DFT results

Formula, Symmetry, System, Method, Remark, Result, observed
ordered BeCd0.5Hg0.5S2, I-4, -, PBEsol, without LO-TO splitting, maximum zone-center phonon frequency (no LO-TO splitting) 542 cm^-1, -
β-cristobalite silicon(IV) oxide, I-42d, "(001) biaxial strain, ε = -0.8%", LDA, -, V/N 15 Å3/atom, unstrained SiO2 (P3121): volume = 12.56 Å³/atom (diffraction)
ordered CaGeP0.5As1.5, C2, -, B3PW91, -, calculated minimum direct energy gap 2.089 eV, -
V2Cr3 intermetallic, I4/mmm, -, MACE-MPA-0 (machine-learned potential), -, V/N 12 Å3/atom, -
Cs2NaLuCl6 double perovskite, Fm-3m, -, RS-DDH, -, calculated band gap 8.3 eV, -
Ca3SnS4, P4/mmm, -, LDA, doubtful: the gap is so narrow that the bands may be inverted, electron effective mass 0.08 m_e, -
InAl2NAs2, Imm2, in the InAl2NP2 lattice, HSE06, -, calculated band gap 1.0 eV, -
Sr3Ga2Se6, I4/mmm, -, PBEsol, -, formation enthalpy -1.2 eV atom⁻¹, -
ZrSi2N4, R3m, -, AK13, -, calculated band gap 2.6 eV, -
MnSiO3, R-3, -, rigid-ion Morse (force field), -, V/N 10 Å3/atom, MnSiO3 (P-1): volume = 11.50 Å³/atom (diffraction)
MgB2C2, Pnnm, +3.6% shear strain between [010] and [001], r2SCAN+D3(BJ)-ATM, -, lowest Γ-point phonon frequency excluding acoustic modes (imaginary reported as negative) 153.4 cm^-1; ⟨ε_∞⟩ 7.718; long-wavelength index of refraction (isotropic average) 2.778, -
delafossite copper aluminum dioxide, R-3m, "ε_[11-20] = +0.8%, uniaxial", r2SCAN, -, calculated band gap 2.2 eV, -
ScAu4 intermetallic, I4/m, -, PET-OMat-S (machine-learned potential), -, lowest Γ-point phonon frequency excluding acoustic modes (imaginary reported as negative) 68.26 cm^-1, -
Hf2SnSb3 (hafnium tin antimonide), P-4m2, "(100) biaxial strain, ε = +0.75%", PBEsol, -, DOS within ~0.2 eV of E_F 0.351 states/eV per atom; strain energy 1.350 meV atom⁻¹; mean in-plane stress σ_∥ (positive = tensile) 1.230 GPa, -
VTi3Si2Ge2, Pm, -, r2SCAN+D3(BJ), -, V/N 15 Å3/atom, -
IrCo3Al4 intermetallic, P4/mmm, -, PET-OMat-S (machine-learned potential), -, V/N 12 Å3/atom, -